Calculated properties

Calculations on MnVAsSb (P3m1, trigonal) with SevenNet-l3i5 (machine-learned potential) yield a ΔE_f of -0.14 eV/atom.

Calculations on Li2AuSb (F-43m, cubic) with DFT-r2SCAN yield a near-Fermi-level density of states (DOS, window half-width ≈ 0.2 eV) of 0.051 states/eV per atom.

Calculations on B3 zinc oxide (biaxial ε_∥ = -4.5%, (110) plane) with SCAN yield a lowest Γ-point phonon frequency excluding acoustic modes (imaginary reported as negative) of 401.0 1/cm.

With rSCAN, we obtain for Ge6SSe2Te3 (C2/m, monoclinic) (remark: doubtful: it includes the strain energy of another functional's geometry) a ΔE_f of -0.05 eV/atom.

Calculations on TiMo7 (P2/m, monoclinic) (strained +5.4% in shear between [100] and [010]) with DFT-r2SCAN yield a near-Fermi-level density of states (DOS, window half-width ≈ 0.2 eV) of 0.526 states/eV per atom, a strain energy per atom of 18.53 meV per atom and a shearing stress (τ) of 6.791 GPa.

With DFT (LDA), we obtain for stannite Cu2HgSiTe4 (biaxial ε_∥ = -3.6%, (001) plane) an average volume per atom of 26.6 Å^3/atom.

With DFT-PBEsol, we obtain for CaZrNi4Ge4 (C2/m, monoclinic) (biaxial ε_∥ = -1%, (100) plane) a lattice parameter along the a axis of 10.68 Å, a b lattice parameter of 3.889 Å, a lattice parameter c of 7.788 Å, a density ρ of 7.236 g cm⁻³, a mean nearest-neighbor separation of 2.437 Å and a distance from germanium to the closest atom in its first coordination shell of 2.286 Å.

Calculations on ordered Ge0.75Si0.25 (P-4m2, tetragonal) with DFT-PBEsol (remark: without LO-TO splitting) yield a top zone-centre optical mode of 395 1/cm.

With DFT-PBE, we obtain for Hf2Zr3N5 (R-3m) (-1.5% biaxial strain in the (0001) plane) an out-of-plane strain normal to (0001) of 1.279 %.

With DFT-PBE, we obtain for Co3PdSi4 (R3, rhombohedral) (ε_[0001] = +1%, uniaxial) a lattice parameter along the a axis of 6.369 Å, a lattice parameter c of 8.037 Å, a density ρ of 6.979 g cm⁻³, a mean nearest-neighbor separation of 2.349 Å, a distance from cobalt to the closest atom in its first coordination shell of 2.335 Å and a maximum first-shell bond length around cobalt of 2.844 Å.

When BaTiS3 (P63/mmc) is measured, the volume is 22.92 Å³/atom (diffraction). Calculations on barium titanium sulfide (Amm2, orthorhombic) with DFT-PBEsol yield an average volume per atom of 21.8 Å^3/atom.

Calculations on Sn2As2O7 (P21/c, monoclinic) (lattice fixed to that of Sn2P2O7) with DFT-PBEsol yield a mean nearest-neighbor separation of 1.768 Å and a ⟨d⟩ from the As site to its 4 NNs of 1.700 Å.

With DFT-PBE, we obtain for cubic perovskite SrNbO3 (ε_[110] = -0.5%, uniaxial) a calculated bandgap of 0.00 eV.

Calculations on PtPdNi2 (I4/mmm, tetragonal) (lattice fixed to that of CoPdNi2) with SCAN yield a total magnetic moment per atom of 0.59 μB/atom.

Calculations on PtCrO2 (C2/m, monoclinic) (ε_[001] = -1.5%, uniaxial) with DFT-PBE yield a maximum first-shell bond length around chromium of 1.981 Å and a mean transverse strain ε_trans of 0.617 %.

With DFT-PBE, we obtain for a sheet of BiTaS2Se2 a calculated bandgap of 0.00 eV.

With DFT-PBE, we obtain for rock-salt ZrN (Fm-3m) (remark: without LO-TO splitting) a top zone-centre optical mode of 477 1/cm.

With DFT-PBEsol, we obtain for WRe2 (Fmmm, orthorhombic) a ΔE_f of 0.20 eV/atom.

Calculations on W2O3Se3 (Cmm2, orthorhombic) with DFT-r2SCAN (remark: doubtful: it includes the strain energy of another functional's geometry) yield a ΔE_f of -1.06 eV/atom.

In experiments on KLuS2 (R-3m), the volume is 24.61 Å³/atom (301 K, diffraction). With PBEsol+D3(BJ), we obtain for potassium lutetium sulfide (R-3m, rhombohedral) an average volume per atom of 22.9 Å^3/atom.

With DFT-PBEsol, we obtain for FeGa2Te4 (P-42m) (at 6 GPa) a total magnetic moment per atom of 0.00 μB/atom.

Calculations on ordered Cd0.75Zn0.25S (P-43m, cubic) (at 3 GPa) with PET-MAD-S 1.6 (machine-learned potential) yield an average volume per atom of 22.8 Å^3/atom.

When Li (Im-3m) is measured, the plasma energy is 6.4 eV (by fitting optical data). Calculations on face-centered cubic lithium with MS2 yield a near-Fermi-level density of states (DOS, window half-width ≈ 0.2 eV) of 0.477 states/eV per atom, a Fermi velocity averaged over the Fermi surface of 8.196 10⁵ m/s, a polarization-averaged intraband plasma energy of 6.774 eV, a ρ_0λ averaged over transport directions of 9.437 10⁻¹⁶ Ω m² and an energy relative to bcc of -9.54 meV per atom.

Experimentally, LaAlO3 (Pm-3m) has a volume of 11.08 Å³/atom (diffraction). With PBE+D3, we obtain for lanthanum aluminate (Imma, orthorhombic) an average volume per atom of 11.0 Å^3/atom.

Measurements on HgGa2S4 (I-4) find a = 5.49 Å and a density of 4.95 g/cm³ (direct experimental density, not x-ray). Calculations on defect chalcopyrite mercury thiogallate (I-4, tetragonal) with DFT-PBEsol yield a lattice parameter along the a axis of 5.511 Å, a lattice parameter c of 10.23 Å, a density ρ of 5.004 g cm⁻³, a mean nearest-neighbor separation of 2.322 Å, a distance from gallium to the closest atom in its first coordination shell of 2.286 Å and a maximum first-shell bond length around gallium of 2.288 Å.

Calculations on Hf2CN (Cm) with PET-OMAD-S (machine-learned potential) yield an energy relative to the C2/m ordering of -8.841 meV per atom.

With DFT-HSE06, we obtain for In3Li5O4 (P2, monoclinic) a calculated bandgap of 0.00 eV.

Calculations on CoAlO3 (R-3) (at 6 GPa) with DFT-PBEsol yield an average volume per atom of 8.3 Å^3/atom.

With GFN1-xTB (tight binding), we obtain for ordered Sn0.2Si0.8C (R3m, rhombohedral) a B_0 of 200 GPa.

Calculations on Mo4GaTe8 (F-43m) (+1% biaxial strain in the (001) plane) with DFT-PBE (remark: doubtful: the average over energy may be far from the value at the Fermi level itself, and can even change the other way) yield a near-Fermi-level density of states (DOS, window half-width ≈ 0.4 eV) of 0.391 states/eV per atom and a spin polarization ratio near the Fermi energy of -24.69 %.

In experiments on GaP (P63mc), the band gap is 2.19 eV (nanostructure, film, 10 K, photoluminescence excitation). Calculations on wurtzite GaP (P63mc) (+0.5% uniaxial strain along [1-100]) with GW (G₀W₀@PBE) yield a calculated direct band gap of 2.104 eV.

With DFT-PBE, we obtain for Ta3W (Cmmm, orthorhombic) a near-Fermi-level density of states (DOS, window half-width ≈ 0.2 eV) of 1.081 states/eV per atom and a Fermi velocity averaged over the Fermi surface of 4.842 10⁵ m/s.